DFT results

Cu2TeS [Cmc21] by MACE-MPA-0 (machine-learned potential) -> shear modulus (Hill average) 12.00 GPa, Young's modulus (Hill average) 31.45 GPa, Poisson's ratio (Hill average) 0.310, longitudinal speed of sound in a polycrystal 2.831 km/s, transverse speed of sound in a polycrystal 1.485 km/s, elastic Debye temperature 176.8 K
Zr2MnS4 [Fd-3m], NSP calculation by r²SCAN -> calculated band gap 0.00 eV
Nb12MoW3 [I4/mmm], -1% biaxial strain in the (001) plane by PBEsol+DMFT -> largest lasting moment of a d shell in the paramagnet 0.131 μB, largest instantaneous moment of a d shell 1.762 μB, mass enhancement of the quasiparticles 1.089
Mg2TiVIr2Zn2 [P-4m2] by PBEsol -> volume 14.5 Å³ per atom
Ti3TaIn2C2 [P3m1] by HISS+SOC -> density of states within about 0.2 eV of the Fermi level 0.223 states/eV per atom
4Hc-TaSe2, under +4.5% shear between [11-20] and [0001] by optB88-vdW -> calculated band gap 0.00 eV [experiment: unstrained TaSe2 (phase not stated): band gap = 0 eV (a metal, no gap)]
MgCrCl6 [R-3] by OFR2 (remark: doubtful: it includes the strain energy of another functional's geometry) -> formation energy -1.33 eV per atom
BaZnO2 [P4/nmm] by BEEF-vdW -> volume 15.8 Å³ per atom [experiment: BaZnO2 (P3121): volume = 17.00 Å³/atom (diffraction)]
C18H19I2FeN6O3S2 [Cc] by r2SCAN+rVV10 (remark: without LO-TO splitting) -> highest zone-center phonon frequency 3652 cm⁻¹
Nb3VSe8 [P-6m2] by SCAN+rVV10 -> calculated band gap 0.00 eV
BaRhIrSn2 [I-4m2], +1.2% biaxial strain parallel to (100) by LDA -> density of states within about 0.2 eV of the Fermi level 0.442 states/eV per atom
MnCo5Ga2 [I4/mmm] by MS-PBEl (remark: doubtful: it includes the strain energy of another functional's geometry) -> formation energy -0.22 eV per atom